Crystal & Symmetry & Case & experimental value & Method & Remark & Result \\
\hline
beta-Ga2O3 & C2/m & +2% uniaxial strain along [010] & Ga2O3 (C2/m): a = 4.982, c = 13.433 Å (298 K, on the paper's own axes); unstrained Ga2O3 (β, C2/m): density 5.88 g/cm³ (X-ray density) & r²SCAN & - & lattice constant a 12.13 Å; lattice constant b 3.100 Å; lattice constant c 5.811 Å; density 5.874 g/cm³; mean distance to the nearest neighbour 1.862 Å; shortest distance from O to its first shell of neighbours 1.834 Å \\
Sn2Si7C & R3m & ε_biax = +0.75% in the (0001) plane & - & r²SCAN & - & lattice constant a 3.895 Å; lattice constant c 47.65 Å; density 3.550 g/cm³; mean distance to the nearest neighbour 2.278 Å; shortest distance from Si to its first shell of neighbours 1.899 Å; longest distance from Si to its first shell of neighbours 2.620 Å \\
PdIn & Pm-3m & - & a = 3.246 Å (CsCl type) & r²SCAN & - & lattice constant a 3.267 Å; density 10.54 g/cm³; mean distance to the nearest neighbour 2.829 Å; shortest distance from Pd to its first shell of neighbours 2.829 Å; longest distance from Pd to its first shell of neighbours 2.829 Å \\
Hf4N & Pm-3m & - & - & r²SCAN & - & lattice constant a 4.498 Å; density 13.28 g/cm³; mean distance to the nearest neighbour 2.436 Å; shortest distance from N to its first shell of neighbours 2.249 Å; longest distance from N to its first shell of neighbours 2.249 Å \\
BiSbSTe2 & Cm & under uniaxial strain of -2% in the [010] direction & - & r2SCAN+D3(BJ) & - & lattice constant a 20.42 Å; lattice constant b 4.116 Å; lattice constant c 7.335 Å; density 6.698 g/cm³; mean distance to the nearest neighbour 2.885 Å; shortest distance from Te to its first shell of neighbours 2.918 Å \\
Ba2Mg3Ge & R-3m & - & - & GGA-PBEsol & - & lattice constant a 6.117 Å; lattice constant c 15.98 Å; density 4.043 g/cm³; mean distance to the nearest neighbour 3.252 Å \\
Cs2PuCl6 & P-3m1 & ε_biax = +0.8% in the (11-20) plane & unstrained Cs2PuCl6 (K2GeF6 type, P-3m1): a = 7.43, c = 6.03 Å (powder) & GGA-PBEsol & - & lattice constant a 7.406 Å; lattice constant c 6.077 Å; density 4.183 g/cm³; mean distance to the nearest neighbour 2.816 Å; shortest distance from Cs to its first shell of neighbours 3.671 Å; longest distance from Cs to its first shell of neighbours 3.733 Å \\
Ti5VAu2 & P-4m2 & - & - & r²SCAN & - & lattice constant a 5.046 Å; lattice constant c 5.027 Å; density 8.877 g/cm³; mean distance to the nearest neighbour 2.579 Å \\
Ta2Sn & I4/mmm & - & - & r²SCAN & - & lattice constant a 3.543 Å; lattice constant c 9.064 Å; density 14.03 g/cm³; mean distance to the nearest neighbour 2.896 Å \\
CoCu & P63/mmc & - & - & GGA-PBEsol & - & lattice constant a 2.459 Å; lattice constant c 8.316 Å; density 9.342 g/cm³; mean distance to the nearest neighbour 2.459 Å; mean distance from Co to its 12 nearest neighbours 2.488 Å \\
HgHBr & P1 & - & - & GGA-PBEsol & - & lattice constant a 4.003 Å; lattice constant b 4.004 Å; density 5.663 g/cm³; mean distance to the nearest neighbour 2.053 Å; mean distance from Hg to its 4 nearest neighbours 2.749 Å \\
NbCdI4 & C2/m & - & - & r2SCAN+D3(BJ) & - & lattice constant a 14.98 Å; lattice constant b 3.894 Å; lattice constant c 7.762 Å; density 5.842 g/cm³; mean distance to the nearest neighbour 2.859 Å; β of the conventional cell 116.5 ° \\
β-V2O5 & - & under uniaxial strain of +2.4% in the [100] direction & V2O5 (beta, monoclinic high-pressure polymorph, P21/m): a = 7.114 Å (powder, crystal structure data from earlier work, on the paper's own axes); unstrained V2O5 (Pmmn): density 3.357 g/cm³ & r2SCAN+D3(BJ) & - & lattice constant a 6.418 Å; lattice constant b 3.518 Å; lattice constant c 7.059 Å; density 3.791 g/cm³; mean distance to the nearest neighbour 1.688 Å; longest distance from O to its first shell of neighbours 1.868 Å \\
Zn2STe & P-4m2 & - & - & r²SCAN & - & lattice constant a 4.080 Å; lattice constant c 5.724 Å; density 5.061 g/cm³; mean distance to the nearest neighbour 2.446 Å; shortest distance from S to its first shell of neighbours 2.395 Å; longest distance from S to its first shell of neighbours 2.395 Å \\
HgZn7S6Te2 & P3m1 & - & - & r²SCAN & - & lattice constant a 3.981 Å; lattice constant c 26.20 Å; density 5.105 g/cm³; mean distance to the nearest neighbour 2.381 Å; shortest distance from Te to its first shell of neighbours 2.551 Å; longest distance from Te to its first shell of neighbours 2.641 Å \\
InO & I4/mmm & at p = 2 GPa & - & r²SCAN & - & lattice constant a 3.897 Å; lattice constant c 9.454 Å; density 6.053 g/cm³; mean distance to the nearest neighbour 2.187 Å; shortest distance from In to its first shell of neighbours 2.187 Å; longest distance from In to its first shell of neighbours 2.187 Å \\
zabuyelite (Li2CO3) & - & - & a = 8.345, b = 4.975, c = 6.16 Å (4 K, neutron powder diffraction, on the paper's own axes), density 2.11 g/cm³ (monoclinic) & r²SCAN & - & lattice constant a 8.311 Å; lattice constant b 4.971 Å; lattice constant c 6.129 Å; density 2.123 g/cm³; mean distance to the nearest neighbour 1.485 Å; β of the conventional cell 114.1 ° \\
GaBrI2 & C2/m & - & - & HSE06+D3 & - & lattice constant a 13.45 Å; lattice constant b 8.070 Å; lattice constant c 8.086 Å; density 3.793 g/cm³; mean distance to the nearest neighbour 2.477 Å; β of the conventional cell 126.4 ° \\
Au3In & Pmmn & at 9 GPa & Au3In (Pmmn): a = 4.746, b = 5.864, c = 5.168 Å (diffraction, on the paper's own axes) & r²SCAN & doubtful: the k-mesh, or the interpolation on it, may be too coarse & lattice constant a 4.645 Å; lattice constant b 5.864 Å; lattice constant c 5.091 Å; mean distance to the nearest neighbour 2.868 Å; shortest distance from Au to its first shell of neighbours 2.867 Å; longest distance from Au to its first shell of neighbours 2.958 Å \\
FeCr2S4 & C2/m & at 6 GPa & FeCr2S4 (C2/m): a = 12.84, b = 3.44, c = 5.94 Å (X-ray diffraction, on the paper's own axes); FeCr2S4 (Cr3S4 type, C2/m) at ambient pressure: density 4.19 g/cm³ & r²SCAN & - & lattice constant a 11.45 Å; lattice constant b 3.124 Å; lattice constant c 5.620 Å; density 5.265 g/cm³; mean distance to the nearest neighbour 2.226 Å; shortest distance from Fe to its first shell of neighbours 2.226 Å \\
Ga5AlP4As2 & P3m1 & under uniaxial strain of +2% in the [11-20] direction & - & HSE & - & lattice constant a 3.914 Å; lattice constant c 19.45 Å; density 4.125 g/cm³; mean distance to the nearest neighbour 2.351 Å; shortest distance from Al to its first shell of neighbours 2.406 Å; longest distance from Al to its first shell of neighbours 2.526 Å \\
cubic Laves phase TaCr2 & - & under uniaxial strain of +2% in the [111] direction & unstrained TaCr2 (Fd-3m): a = 6.985 Å; unstrained TaCr2 (phase not stated): density 11.23 g/cm³ (X-ray density) & r²SCAN & - & lattice constant a 6.910 Å; density 11.48 g/cm³; mean distance to the nearest neighbour 2.569 Å; shortest distance from Ta to its first shell of neighbours 2.842 Å; longest distance from Ta to its first shell of neighbours 3.037 Å; mean transverse strain -0.648 % \\
InGaSb2 & Pmm2 & - & - & GGA-PBEsol & - & lattice constant a 5.650 Å; lattice constant b 5.655 Å; lattice constant c 3.130 Å; density 7.108 g/cm³; mean distance to the nearest neighbour 2.948 Å \\
NbNiSn & F-43m & - & - & r²SCAN & - & lattice constant a 5.974 Å; density 8.423 g/cm³; mean distance to the nearest neighbour 2.587 Å \\
AlB2P3 & P3m1 & under uniaxial strain of -0.75% in the [0001] direction & - & HSE & - & lattice constant a 3.397 Å; lattice constant c 8.529 Å; density 2.757 g/cm³; mean distance to the nearest neighbour 2.016 Å; shortest distance from Al to its first shell of neighbours 2.223 Å; longest distance from Al to its first shell of neighbours 2.354 Å \\
Cs2LiInF6 & P-3m1 & - & - & HSE & - & lattice constant a 6.405 Å; lattice constant c 5.388 Å; density 4.351 g/cm³; mean distance to the nearest neighbour 2.297 Å; shortest distance from Cs to its first shell of neighbours 3.188 Å; longest distance from Cs to its first shell of neighbours 3.228 Å \\
Au2AgZn & P4/mmm & at p = 9 GPa & - & r²SCAN & - & lattice constant a 2.953 Å; density 15.13 g/cm³; mean distance to the nearest neighbour 2.699 Å; shortest distance from Ag to its first shell of neighbours 2.850 Å; longest distance from Ag to its first shell of neighbours 2.953 Å; change in volume -5.698 % \\
Pt2SeS & Fmmm & under uniaxial strain of -2.25% in the [100] direction & - & HSE & - & lattice constant a 7.027 Å; lattice constant b 7.198 Å; lattice constant c 12.55 Å; density 10.49 g/cm³; mean distance to the nearest neighbour 2.357 Å; shortest distance from S to its first shell of neighbours 2.336 Å \\
YLuV2Se8 & I-4 & ε_biax = +0.75% in the (001) plane & - & r²SCAN & - & lattice constant a 6.439 Å; lattice constant c 14.42 Å; density 5.541 g/cm³; mean distance to the nearest neighbour 2.404 Å; shortest distance from V to its first shell of neighbours 2.295 Å; longest distance from V to its first shell of neighbours 2.300 Å \\
KSrCO3F & P-6m2 & ε_biax = -3% in the (0001) plane & unstrained KSrCO3F (P-6m2): a = 5.26, c = 4.696 Å (293 K, diffraction) & r²SCAN & - & lattice constant a 5.095 Å; lattice constant c 4.769 Å; density 3.187 g/cm³; mean distance to the nearest neighbour 1.833 Å; shortest distance from K to its first shell of neighbours 2.900 Å; longest distance from K to its first shell of neighbours 2.941 Å \\
Nb6IrSn & Pm-3 & - & - & r²SCAN & - & lattice constant a 5.222 Å; density 10.13 g/cm³; mean distance to the nearest neighbour 2.627 Å \\
RbNaMg2As2 & P4mm & - & - & r²SCAN & - & lattice constant a 4.472 Å; lattice constant c 8.081 Å; density 3.154 g/cm³; mean distance to the nearest neighbour 2.917 Å \\